Simulation summary

Q: What does MACE-MPA-0 (machine-learned potential) give for Sr<sub>2</sub>Ir<sub>2</sub>AlSi [P4mm, #99] ((001)-plane biaxial strain: -1.5%)?
A: The cell volume per atom is 23.9 Å3/atom.

Task: estimate the r2SCAN result for Mg2V2O7 [P-1].
Answer: lowest zone-centre optic mode frequency (negative when imaginary) 68.68 cm⁻¹, mean electronic dielectric constant ε<sub>∞</sub> 3.760 and n<sub>avg</sub> (long-wavelength limit, mean over directions) 1.939

Q: What does PBEsol+D3(BJ) give for Mg<sub>2</sub>Sn<sub>2</sub>P<sub>3</sub>As [C2, #5]?
A: The K<sub>0</sub> is 63 GPa.

Task: estimate the PBEsol+U result for lead(II) metavanadate [C2/m, #12] (remark: doubtful: it relaxed to a cell whose proportions differ from the given one's by over 8%).
Answer: calculated smallest valence-to-conduction band gap at the same k-point 2.088 eV
Measurements on PbV2O6 (Pnma) find a band gap of 2.6 eV.